Simulation summary

With GGA-PBEsol, we obtain for a VTlO$_{3}$(010) slab (#57) (film thickness 16.4 Å) an average nearest-neighbour interatomic distance of 1.889 Å, a film thickness (nucleus to nucleus) of 15.77 Å and a minimum distance between any two atoms of 1.607 Å. With HSE06@PBE, we obtain for a two-dimensional crystal of LiOH (#129) (3L) a VBM depth below vacuum of 6.39 eV. Calculations on Hf incorporated on the Nb sublattice (site 2 of 2) in Nb$_{2}$YLaO$_{8}$ (#5) (on 1 of 4 sublattice sites) with GGA-PBEsol (remark: doubtful) yield an energy of substitution of 0.59 eV. With GGA-PBEsol, we obtain for Al$_{2}$In$_{3}$P$_{2}$As$_{3}$ (#8) (remark: doubtful) an ε(0) of 14.0. With GGA-PBE, we obtain for MnP-type NiGe (remark: doubtful: it includes the strain energy of another functional's geometry) a ΔH$_{f}$ of -0.30 eV atom⁻¹. Calculations on SnBaGe$_{2}$ (#63) with GGA-PBE (remark: doubtful: it includes the strain energy of another functional's geometry) yield an energy of mixing ΔE$_{mix}$ (reference states: BaSn$_{3}$ and BaGe$_{3}$, both in space group P63/mmc) of 26.30 meV atom⁻¹. Calculations on As incorporated on the Si sublattice in MgLi$_{2}$Si (#215) (on 1 of 8 sublattice sites) with GGA-PBEsol yield a lattice constant a of 6.330 Å, a mean distance between the dopant and its 14 nearest neighbours of 2.979 Å and a per-atom volume change ΔV/V$_{0}$ of 0.587 %. Calculations on a Mo$_{2}$WNb(010) slab (#65) (film thickness 9.0 Å) with GGA-PBE (remark: doubtful: it includes the strain energy of another functional's geometry) yield a surface energy γ of 2.82 J/m^2. With r2SCAN meta-GGA, we obtain for the (001) surface of AgAl (I41/amd) (12.5 Å film) (remark: doubtful: it includes the strain energy of another functional's geometry) a surface energy γ of 1.11 J/m^2. With r2SCAN meta-GGA, we obtain for a Fe(110) slab (#225) (film thickness 12.0 Å) (remark: doubtful) a WF of 4.45 eV. When Fe (phase not stated) is measured, the work function is 4.5 eV (single crystal, (110) face, stepped surface). With GGA-PBEsol, we obtain for an ordered W$_{0.5}$Mo$_{0.5}$B$_{2}$(11$\bar{2}$0) slab (#160) (film thickness 7.5 Å) a surface energy γ of 3.35 J/m^2. With r2SCAN meta-GGA, we obtain for V$_{2}$ScYSi$_{4}$S$_{4}$ (#107) (remark: doubtful: it includes the strain energy of another functional's geometry) an energy of mixing ΔE$_{mix}$ (reference states: ScVSi$_{2}$S$_{2}$ and YVSi$_{2}$S$_{2}$, both in space group P4mm) of 18.68 meV atom⁻¹. Calculations on an ordered Hf$_{0.8}$Ti$_{0.2}$C(100) slab (#12) (film thickness 18.6 Å) with GGA-PBE yield a WF of 3.75 eV. With GGA-PBEsol, we obtain for a Mo(111) slab (film thickness 4.5 Å) an average nearest-neighbour interatomic distance of 2.450 Å, a film thickness (nucleus to nucleus) of 3.095 Å and a minimum distance between any two atoms of 2.390 Å. With GGA-PBEsol, we obtain for the (100) surface of SiO2 (P21) (13.1 Å film) (remark: doubtful: it includes the strain energy of another functional's geometry) a surface energy γ of 1.83 J/m^2. As measured, SiO2 (amorphous) has a mean surface energy of 0.26 J/m² (296 K, total surface energy, anhydrous, heat of solution). With GGA-PBEsol, we obtain for the (100) surface of α-CdSO4 (Pmn21) (6.5 Å film) a VBM depth below vacuum of 7.66 eV. Calculations on the (100) surface of epsilon-Ag3Sn (Pmmn) (7.2 Å film) with r²SCAN+rVV10 (remark: doubtful: it includes the strain energy of another functional's geometry) yield a surface energy γ of 0.94 J/m^2. With SCAN, we obtain for In$_{3}$AsSb$_{2}$ (#156) (remark: doubtful) an electronic DOS in a window of about ±0.4 eV centered on the Fermi energy of 0.044 states/eV per atom. With RPBE, we obtain for Al substituting for Si in NbSiC2 (P63mc) (1 in 8) (remark: doubtful: it includes the strain energy of another functional's geometry) an energy of substitution of -0.28 eV. With GGA-PBE, we obtain for a Si$_{2}$CGe(11$\bar{2}$0) slab (#160) (film thickness 3.5 Å) an electron affinity χ of 4.17 eV. With GGA-PBEsol, we obtain for Sr4Hf2ZrTiO12 (P4/m) (remark: doubtful) an electron effective mass of 0.74 mₑ. With PBE+D3, we obtain for Al incorporated on the Mg sublattice (site 1 of 3) in ZnSnMg$_{6}$O$_{8}$ (#12) (Al doping level: 16.7%) a calculated widest DOS gap near the Fermi level E$_{F}$ of 1.438 eV and a calculated energy gap between occupied and unoccupied states of 0.000 eV. With GGA-PBE, we obtain for Ga substituting for Cd in MgCdTe2 (R3m) (1 in 7) a lattice constant a of 4.652 Å, a length of lattice vector c of 22.67 Å, a mean distance between the dopant and its 4 nearest neighbours of 2.819 Å and a per-atom volume change ΔV/V$_{0}$ of 0.067 %. With EAM (force field), we obtain for NiCo$_{2}$Fe$_{3}$ (#123) a bulk elastic modulus of 166 GPa. Calculations on a neutral N vacancy (next to 6 Ti) in Ti$_{4}$ZrHfN$_{6}$ (#2) (24-site supercell, all Δμ = 0 relative to the elemental phases) with r²SCAN+D3(BJ)-ATM (remark: doubtful: it includes the strain energy of another functional's geometry) yield a formation energy of 3.22 eV. Calculations on NbPS (#71) with PET-OMAD-S (machine-learned potential) yield a ΔH$_{f}$ of -0.95 eV atom⁻¹. Calculations on ordered AlSb$_{0.5}$As$_{0.5}$ (#115) with LAK yield a volume per atom of 27.0 Å³ per atom. Calculations on a two-dimensional crystal of gamma-InSe (2L) with HSE06@PBE yield an electron affinity χ of 4.38 eV. As measured, InSe (layered, R3m) has an electron affinity of 4.45 eV (few layers). With DFT-LDA, we obtain for an Al$_{8}$YK(010) slab (#12) (film thickness 4.3 Å) a WF of 3.98 eV. Calculations on a FeB$_{4}$(010) slab (#58) (film thickness 5.3 Å) with GGA-PBEsol (remark: doubtful) yield an electronic DOS in a window of about ±0.2 eV centered on the Fermi energy of 0.478 states/eV per atom. Calculations on a 3R-InAgO$_{2}$(11$\bar{2}$0) slab (film thickness 8.2 Å) with GGA-PBEsol yield an average nearest-neighbour interatomic distance of 2.063 Å, a film thickness (nucleus to nucleus) of 6.570 Å and a minimum distance between any two atoms of 2.025 Å. With GGA-PBE, we obtain for Sb incorporated on the Ta sublattice (site 4 of 4) in NbTa$_{2}$N$_{3}$ (#143) (Sb doping level: 25%) an electronic DOS in a window of about ±0.4 eV centered on the Fermi energy of 0.297 states/eV per atom.